Calculated properties

When monoclinic AlRuO4 (space group P2_1/c) is calculated with hybrid DFT (HSE06), the calculated band gap is 1.8 eV.

We ran hybrid DFT (HSE06) on monoclinic KBiCuBr6 (space group C2) and found that its calculated band gap is 1.9 eV.

We ran hybrid DFT (HSE06) on orthorhombic SrCu2Se2 (space group Pnma) and found that its calculated band gap is 1.5 eV.

We ran hybrid DFT (HSE06) on Si2HI (space group P21) and found that its calculated band gap is 1.8 eV.

When BiScS3 (space group R3c) is calculated with hybrid DFT (HSE06), the calculated band gap is 2.4 eV.

When monoclinic Ga2AlAsTe3 (space group Cm) is calculated with hybrid DFT (HSE06), the calculated band gap is 0.8 eV.

When YbPtGe (Pnma) is measured, the band gap is 0 eV (a metal, no gap). When orthorhombic YbPtGe (space group Pnma) is calculated with hybrid DFT (HSE06), the calculated band gap is 0.0 eV.

When cubic TiPdCuZn (space group F-43m) is calculated with DFT (r2SCAN), the calculated band gap is 0.0 eV.